monoclinic HgO$_4$W (space group P2/c, monoclinic); r2SCAN meta-GGA; volume: 13.1 Å³ per atom [experiment: HgO4W (C2/c): volume 13.47 Å³/atom (295 K, diffraction)]
orthorhombic Ba$_2$Rh$_2$Sn (space group Immm, orthorhombic); r2SCAN+rVV10; volume: 26.3 Å³ per atom
monoclinic BGdO$_3$ (space group C2/c, monoclinic); r2SCAN meta-GGA; volume: 11.3 Å³ per atom [experiment: volume 11.34 Å³/atom (293 K, diffraction)]
tetragonal BiMgZr (space group P4/nmm, tetragonal); r2SCAN meta-GGA; volume: 24.4 Å³ per atom
hexagonal CSb$_3$Zr$_5$ (space group P6$_3$/mcm, hexagonal); r2SCAN meta-GGA; volume: 20.0 Å³ per atom
monoclinic Ga$_4$O$_7$Sr (space group C2/c, monoclinic); HSE06 hybrid DFT; volume: 14.3 Å³ per atom [experiment: volume 14.11 Å³/atom (diffraction)]
orthorhombic CdS$_3$Zn$_2$ (space group Cmc2$_1$, orthorhombic); HSE06 hybrid DFT; volume: 21.6 Å³ per atom
orthorhombic Ga$_2$PbTe$_4$ (space group Cccm, orthorhombic); r2SCAN+rVV10; volume: 31.8 Å³ per atom
trigonal Ba$_2$Ga$_3$Sn (space group P3m1, trigonal); r2SCAN meta-GGA; volume: 30.5 Å³ per atom
orthorhombic AsSe$_4$Y$_5$ (space group Immm, orthorhombic); r2SCAN+rVV10; volume: 23.8 Å³ per atom
monoclinic ordered KTe$_{0.5}$S$_{1.5}$ (space group P2$_1$/c, monoclinic); r2SCAN meta-GGA; volume: 32.4 Å³ per atom [experiment: volume 31.75 Å³/atom (293 K, diffraction)]
monoclinic Mn$_2$O$_9$P$_2$Ra (space group C2, monoclinic); r2SCAN+U; volume: 13.8 Å³ per atom
tetragonal BiHSrZn (space group P4/nmm, tetragonal); r2SCAN+rVV10; volume: 21.9 Å³ per atom
monoclinic CaCuMn$_2$O$_6$ (space group C2/m, monoclinic); r2SCAN+U; volume: 12.1 Å³ per atom
Dy3Pd2Ga9 (space group Immm); r2SCAN meta-GGA; volume: 17.9 Å³ per atom
ZrNbN2 (space group P4/mmm); r2SCAN meta-GGA; volume: 11.4 Å³ per atom
CuGeAsTe (space group R3m); HSE06+D3; volume: 23.5 Å³ per atom
In3AlAs4 (space group P-43m); r2SCAN+rVV10; volume: 26.6 Å³ per atom
trigonal Hf$_3$Ir$_2$Mn (space group P-3m1, trigonal); r2SCAN meta-GGA; volume: 16.8 Å³ per atom
monoclinic Ag$_2$HgS$_2$Se$_2$Si (space group C2, monoclinic); r2SCANh; volume: 24.0 Å³ per atom
zincblende CaS; r2SCAN meta-GGA; volume: 31.0 Å³ per atom [experiment: CaS (Fm-3m): volume 23.03 Å³/atom (diffraction)]
AgSbSe2 (space group R-3m); r2SCAN+rVV10; volume: 23.4 Å³ per atom
orthorhombic Mo$_3$Si$_3$W$_2$ (space group Ibam, orthorhombic); r2SCAN meta-GGA; volume: 14.2 Å³ per atom
monoclinic CdMg$_2$S$_3$ (space group Cc, monoclinic); r2SCAN+rVV10; volume: 23.3 Å³ per atom